Computed values

Formula, Symmetry, Case, Functional, Remark, Result, experiment
silicon(IV) selenide (SiSe2), P4_2/mnm, -, DFT-r2SCAN, -, formation energy per atom -0.1 eV per atom, "SiSe2 (Ibam): formation enthalpy -180 kJ/mol (298 K, thermochemical tables)"
Al3As6Ga2In, Pm, -, DFT-PBEsol, -, atomic volume 24 Å3/atom, -
fct CoPt, -, -, DFT-PBEsol, -, K0 253 GPa, -
Ga3P2N, -, sheet, DFT-r2SCAN, -, CBM depth below vacuum 3.6 eV, -
sodium bismuthate(V) (NaBiO3), R3c, -, DFT-PBEsol, without LO-TO splitting, highest optical phonon frequency at Γ 621 cm^-1, -
AsIn3Sb2, I-4m2, -, DFT-PBE, -, formation energy per atom -0.1 eV per atom, -
iron palladium (FePd), Pm-3m, at 1.5 GPa, DFT-PBEsol, not the ground state, atomic volume 13 Å3/atom, -
CdPbSeTe, R3m, -, rVV10, -, atomic volume 37 Å3/atom, -
Zr3CN2, I4/mmm, -, DFT-PBEsol, -, formation energy per atom -1.7 eV per atom, -
Mg8S4Se3Te, P3m1, +1.5% biaxial strain in the (0001) plane, PET-OMat-S+D3(BJ) (machine-learned potential), -, atomic volume 25 Å3/atom, -
Ba2O6TiZr, P4/mmm, -1% uniaxial strain along [001], rigid-ion Morse (force field), -, atomic volume 14 Å3/atom, -
AlGa7N8, P3m1, +2% biaxial strain in the (0001) plane, DFT-PBEsol, -, atomic volume 12 Å3/atom, -
baddeleyite-type TiO2, P21/c, -1.5% biaxial strain in the (010) plane, DFT-PBEsol, -, average electron effective mass 1.42 m₀, "unstrained TiO2 (anatase, I41/amd): electron mass 1 m_e (approximate)"
N5Sc4Y, I4/mmm, -, LDA (VWN), -, "near-Fermi-level density of states (DOS, window half-width ≈ 0.2 eV) 0.030 states/eV per atom", -
alpha-Si3N4, P31c, +3% biaxial strain in the (0001) plane, DFT-PBE, -, lattice parameter a 8.043 Å; lattice parameter c 5.576 Å; density 2.982 g/cm³; mean nearest-neighbour distance 1.760 Å; shortest center-to-vertex distance in the N coordination polyhedron 1.750 Å; longest N–neighbour distance in the first coordination sphere 1.787 Å, "unstrained Si3N4 (α, P31c): a = 7.748 Å (X-ray diffraction), density 3.18 g/cm³ (ceramic, sintered)"
MoTa, R-3m, at 6 GPa, PET-OMat-S (machine-learned potential), -, atomic volume 17 Å3/atom, -
GeO3Sn, Amm2, -, optB88-vdW, -, atomic volume 14 Å3/atom, -
purple plague (AuAl2), -, "+1.6% uniaxial strain along [001], other dimensions held", r²SCAN+D3(BJ), -, "near-Fermi-level density of states (DOS, window half-width ≈ 0.2 eV) 0.297 states/eV per atom; mean Fermi velocity ⟨vF⟩ 11.21 10⁵ m/s", -
wurtzite boron nitride, -, -, DFT (LDA), -, C33 1099 GPa; C44 346.0 GPa, -
Ba2YTaO6, P4/mmm, +2% uniaxial strain along [110], mBJ, -, calculated band-gap energy 3.7 eV, "unstrained Ba2YTaO6 (Fm-3m): band gap 4.6 eV (powder, diffuse reflectance)"
Al4As7Ga3, R3m, R3m order with 29% unlike pairs, DFT (LDA), doubtful: it includes the strain energy of another functional's geometry, energy relative to the R3m ordering with 14% unlike pairs 0.833 meV/atom, -
vacancy-ordered double perovskite potassium hexabromoselenate(IV), -, -, PBE+D3(BJ), -, formation energy per atom -1.1 eV per atom, -
spinel Cr2LiO4, -, on the lattice of LiMo2O4, DFT-PBEsol, -, net magnetization 0.7 μB/atom, -
Li2NiCuO4, Imma, -, PBE+U, doubtful: it includes the strain energy of another functional's geometry, structural energy difference relative to the I-4m2 form -100.5 meV/atom, -